Simulation summary

DFT-PBEsol run on Zr₃Sn (No. 63) finished: volume = 21.5 Å³/atom; vs expt.: Zr3Sn (Pm-3n): volume = 22.31 Å³/atom (diffraction)
SG4 run on LiNbCoAl (F-43m) finished: hole mass (harmonic mean over directions) = 0.371 m_e, shear modulus (Hill average) = 101.2 GPa, Young's modulus (Hill average) = 249.3 GPa, elastic constant C11 = 263.3 GPa, elastic constant C12 = 100.3 GPa
DFT-HSE06 run on cubic sodium metatantalate (No. 221) finished: volume = 12.2 Å³/atom; vs expt.: volume = 12.15 Å³/atom (diffraction)
DFT (LDA) run on Rh₄CoAl₅ (No. 123) finished: density of states within about 0.2 eV of the Fermi level = 0.284 states/eV per atom, largest spin moment on one atom = 0.053 μB
DFT-HSE06 run on Cr3Mg4Al4 (Cm) finished: net moment = 1.06 μB/atom
rSCAN run on BiAlO₃ (No. 160) finished: hole mass (harmonic mean over directions) = 1.382 m_e, median energy of the optical transitions = 6.948 eV
DFT-r2SCAN run on Zr2VMnGe2 (P-4m2) (remark: doubtful) finished: net moment = 0.21 μB/atom
rMGGAC run on HfRu₂Cu (No. 123) (remark: doubtful: the run may have ended in a false, metastable or unconverged electronic or spin state) finished: density of states within about 0.2 eV of the Fermi level = 1.010 states/eV per atom, mean Fermi velocity = 3.712 10⁵ m/s
PET-MAD-S 1.6 (machine-learned potential) run on Ba₆Bi₃N₂ (No. 139), -1% uniaxial strain along [110] finished: volume = 37.3 Å³/atom
DFT-PBEsol run on Fe₅B₂ (No. 65) finished: lattice constant a = 2.884 Å, lattice constant b = 16.00 Å, lattice constant c = 2.808 Å, density = 7.713 g/cm³, mean distance to the nearest neighbour = 2.066 Å
OFR2 run on α-TiPt, +2% biaxial strain in the (100) plane finished: calculated band gap = 0.00 eV
DFT-PBEsol run on Fe7Co (Pmmm) (remark: without LO-TO splitting) finished: top optical phonon = 333 cm-1
DFT-r2SCAN run on BaTa₄O₆ (No. 123) finished: calculated band gap = 0.00 eV
DFT-PBEsol run on Fe₇Ni (No. 65) finished: net moment = 1.99 μB/atom
DFT-PBEsol run on Ga₃Al₃As₂Sb₄ (No. 156), -0.8% biaxial strain in the (10-10) plane finished: volume = 26.7 Å³/atom
DFT-HSE06 run on B4 magnesium monosulfide, started as wurtzite finished: energy of formation = -1.56 eV/atom; vs expt.: MgS (Fm-3m): formation enthalpy = -84.39 kcal/mol (298 K)